Within PBEsol, NbPO5 in P4/nmm (started as P4/n) is found to have a relative energy E_rel (reference: Pnma structure) of 19.10 meV/atom. Within PBEsol, alpha-NiS in P63/mmc (+2.4% biaxial strain in the (0001) plane) is found to have a minimum optical phonon frequency ω_min at the Γ point (imaginary modes negative) of 50.50 cm-1. Within LAK, Ir5Sn7 in I4mm (remark: doubtful: it includes the strain energy of another functional's geometry) is found to have a ΔHf of -0.25 eV/atom. CdZnIn4O8 in F-43m was studied in PBE (remark: doubtful), where its ⟨ε∞⟩ equals 5.000 and its isotropically averaged refractive index n(λ → ∞) equals 2.236. Within r2SCAN, NbWAsP3 in Cm (+1.2% biaxial strain in the (001) plane) is found to have a density of electronic states g(E) within roughly 0.2 eV on either side of the Fermi level of 0.411 states/eV per atom. BeZn2S2Se in P3m1 was studied in PBEsol+D3(BJ), where its cell volume per atom equals 18.1 A^3/atom. cubic ZrN was studied in PW91 (remark: doubtful), where its electronic density of states at the Fermi level N(EF) equals 0.348 states/eV per atom and its average vF equals 9.961 10⁵ m/s. Within HSE06, AlBN2 in P-6m2 is found to have a calculated minimum direct band gap of 3.817 eV. IrAl2 in P4/mmm (+3% biaxial strain in the (001) plane) was studied in PBE, where its a-axis lattice constant equals 4.419 Å, its lattice parameter c equals 2.787 Å, its theoretical density equals 7.512 g/cm^3, its ⟨dNN⟩ equals 2.612 Å, its min. Ir–1NN distance equals 2.612 Å and its maximum distance from Ir to its first-shell neighbors equals 2.787 Å. Within PBEsol, Si6CGe5 in P3m1 (+1.5% biaxial strain in the (0001) plane) (remark: doubtful) is found to have an E_strained − E_unstrained of 5.024 meV/atom. W2SeO9 in P4/mmm (at 4.5 GPa) was studied in PW91 (remark: doubtful), where its density of electronic states g(E) within roughly 0.4 eV on either side of the Fermi level equals 0.286 states/eV per atom. A two-dimensional (2D) nanosheet of ZrSnS2Se2 (-1% uniaxial strain along a shortest lattice vector) was studied in PBE (remark: doubtful), where its work function Φ equals 5.98 eV. Within PBE+D3(BJ), Sb in Pm-3m (at 4 GPa) is found to have an average vF of 16.52 10⁵ m/s. PtNiAl2 in P2_1 (+0.8% biaxial strain in the (010) plane) was studied in SCAN, where its cell volume per atom equals 13.2 A^3/atom. ZnIn5 in R32 (+1% biaxial strain in the (0001) plane, other dimensions held) was studied in r2SCAN, where its calculated band gap equals 0.00 eV. BaAl2TiO6 in R32 was studied in SevenNet-l3i5 (machine-learned potential), where its cell volume per atom equals 11.1 A^3/atom. GeSi7 in Amm2 (at 4.5 GPa) was studied in Tersoff (force field) (remark: without LO-TO splitting), where its maximum zone-center phonon frequency (no LO-TO splitting) equals 559 cm-1. Within HSE06, rutile FeF2 in P42/mnm (+3.38% shear strain between [110] and [001]) is found to have a calculated minimum direct band gap of 3.762 eV and a maximum local spin moment of 3.451 μ_B. When unstrained FeF2 (P42/mnm) is measured, the ordered moment is 4.05 μB (for Fe, at a low temperature). Within PBEsol, AlN in P6_3/mmc is found to have an isotropic shear modulus μ (Hill approximation) of 189.6 GPa, an E_VRH of 454.8 GPa, an energy relative to the rock-salt phase of 165.3 meV/atom, a νH of 0.200 and a speed of sound (longitudinal, polycrystalline) of 11.20 km/s. When AlN (P63mc) is measured, the shear modulus is 130 GPa and the longitudinal speed of sound is 10.45 km/s (ceramic, sintered, 1-2% porosity, typical value). When AlN (hexagonal, P63mc) is measured, the Poisson's ratio is 0.25 (ceramic). When AlN (wurtzite, P63mc) is measured, the Young's modulus is 300 GPa (ceramic). WMo3 in Pmma (+3.6% uniaxial strain along [001]) was studied in PBEsol, where its density of electronic states g(E) within roughly 0.2 eV on either side of the Fermi level equals 0.593 states/eV per atom, its E_strained − E_unstrained equals 19.55 meV/atom and its tension-positive uniaxial stress equals 11.87 GPa. Within MACE-MPA-0 (machine-learned potential), Y2GaAlO6 in R3 is found to have a minimum optical phonon frequency ω_min at the Γ point (imaginary modes negative) of 153.6 cm-1. Within PBE, Al3BN2As2 in Pmm2 is found to have a density of electronic states g(E) within roughly 0.2 eV on either side of the Fermi level of 0.094 states/eV per atom. Mn6SnGe in P4/mmm (+1.5% uniaxial strain along [100]) was studied in PBE (remark: not the ground state), where its density of electronic states g(E) within roughly 0.2 eV on either side of the Fermi level equals 1.027 states/eV per atom, its near-EF spin polarization equals -2.52 %, its maximum local spin moment equals 2.223 μ_B, its E_strained − E_unstrained equals 1.162 meV/atom and its tension-positive uniaxial stress equals 2.200 GPa. cubic SrSnO3 in Pm-3m was studied in GW (G₀W₀@PBE), where its calculated band gap equals 3.02 eV. Experimentally, SrSnO3 (Pnma) has a band gap of 3.88 eV (powder, optical absorption edge).